Simulation summary

r²SCAN gives Mg1 O3 V1 (Cmcm, orthorhombic) a ΔEf of -2.86 eV/atom. WC gives Au2 K2 Te4 Zr1 (P2, monoclinic) (C222 chemical order, 50% hetero-pairs) (remark: doubtful: it includes the strain energy of another functional's geometry) an energy relative to the C222 ordering with 100% unlike pairs of 88.49 meV atom⁻¹. BEEF-vdW gives Pb2 S3 Sn2 Te1 (Pmm2, orthorhombic) (uniaxially strained by -2.4% along [100]) a V/N of 29.4 Å³ per atom. r²SCAN predicts that F6 Pd1 Zr1 (R-3, rhombohedral) (P = 4.5 GPa) has a V/N of 13.1 Å³ per atom. TM gives Ni7 Re1 (Fm-3m, cubic) a density of states within about 0.2 eV of the Fermi energy of 1.407 states/eV per atom, a spin polarization P close to the Fermi level of -27.03 % and a highest spin magnetic moment among all atomic sites of 0.801 μB. HSE06 gives C1 Cu3 S4 (I-42m, tetragonal) a V/N of 15.6 Å³ per atom. r²SCAN predicts that Hf1 Sn2 (Cmcm, orthorhombic) has a V/N of 22.7 Å³ per atom. PET-OMAD-S (machine-learned potential) predicts that Al2 As2 In3 Sb3 (R3m, rhombohedral) (-2% biaxial strain parallel to (0001)) has a V/N of 28.8 Å³ per atom. PET-MAD-S 1.6 (machine-learned potential) predicts that In4NP2Sb (Pm) has a bulk modulus K of 66 GPa. GFN1-xTB (tight binding) predicts that Ni7 Pd1 Si8 (Cm, monoclinic) (remark: doubtful: it relaxed to a cell whose proportions differ from the given one's by over 8%) has a V/N of 14.2 Å³ per atom. Experiment gives CdIn2O4 (Fd-3m) at ambient pressure a volume of 13.75 Å³/atom (diffraction). HSE06 predicts that spinel CdIn2O4 (P = 12 GPa) has a V/N of 13.0 Å³ per atom. r²SCAN predicts that Au12 Mn3 Sc1 (P4/mmm, tetragonal) (remark: not the ground state) has a density of states within about 0.4 eV of the Fermi energy of 0.447 states/eV per atom, a spin polarization P close to the Fermi level of -25.76 % and a highest spin magnetic moment among all atomic sites of 4.313 μB. PBEsol predicts that C2 Sn1 Zn1 Zr4 (P-6m2, hexagonal) (using the Ta4ZnSnC2 cell parameters) has a theoretical band gap of 0.00 eV. Measurements on CoGa (Pm-3m) at ambient pressure find a volume of 11.98 Å³/atom (diffraction). vdW-DF3-opt2 gives B2 CoGa (P = 20 GPa) a V/N of 10.6 Å³ per atom. SCAN predicts that Rb2SnH5F (I4mm) has an electron effective mass m* of 0.52 m0. HSE06 predicts that LaYO3 (R-3) has a theoretical band gap of 5.55 eV. LDA gives Ca4HgPb2 (R-3m) a ΔEf of -0.70 eV/atom. LDA gives Ba2 O6 Ti1 W1 (Fm-3m, cubic) (using the Sr2WTiO6 cell parameters) a density of states within about 0.2 eV of the Fermi energy of 0.260 states/eV per atom. optB86b-vdW predicts that B2 Ge1 Nb4 Se1 (P-6m2, hexagonal) has a density of states within about 0.2 eV of the Fermi energy of 0.373 states/eV per atom. mBEEF gives N1 Pt1 S1 Sc1 (P4/mmm, tetragonal) a ΔEf of -0.67 eV/atom. mBJ predicts that Cs2Sr2PAs (P4mm) has a harmonic average of the effective mass of holes over crystal directions of 1.278 m0. EAM (force field) gives Al1 Fe3 Pt12 (P4/mmm, tetragonal) ((001) in-plane biaxial strain of +2.25%, no out-of-plane cell relaxation) an E(ε) − E(0) of 24.82 meV atom⁻¹ and an average of the two in-plane principal stresses (tension taken as positive) of 11.79 GPa. revTPSS gives Ag1 Sn1 (P63/mmc, hexagonal) a ΔEf of 0.00 eV/atom. PBEsol gives Cd5BeS3Se3 (P3m1) a harmonic average of the effective mass of holes over crystal directions of 0.297 m0. LDA predicts that Bi2 La1 Y1 (P4/mmm, tetragonal) has a lowest zone-centre optic mode frequency (negative when imaginary) of 47.53 cm^-1. PBEsol predicts that V6WSi (Pm-3) has a V/N of 13.2 Å³ per atom. MS2 gives Fe1 Mn1 Mo1 Zn1 (F-43m, cubic) (-1.5% biaxial strain parallel to (001)) (remark: doubtful) a V/N of 13.3 Å³ per atom. r²SCAN predicts that Ag2 F8 Rh1 Sr1 (I-4m2, tetragonal) (P = 4 GPa) has a relative volume change of -3.955 %. SevenNet-0 (machine-learned potential) gives MoReS2Te2 (Imm2) (-0.8% biaxial strain in the (001) plane) an E(ε) − E(0) of 0.417 meV atom⁻¹ and an average of the two in-plane principal stresses (tension taken as positive) of -0.352 GPa. RPA@r2SCAN predicts that beta-HgS (F-43m, cubic) has a structural energy difference relative to the P3221 form of 53.29 meV atom⁻¹. r²SCAN gives Ni3Ag2In (C2) (at 10 GPa) a density of states within about 0.2 eV of the Fermi energy of 0.694 states/eV per atom. PBEsol predicts that C2 Hf7 N2 Zr1 (Pmm2, orthorhombic) has a ΔEf of -1.04 eV/atom.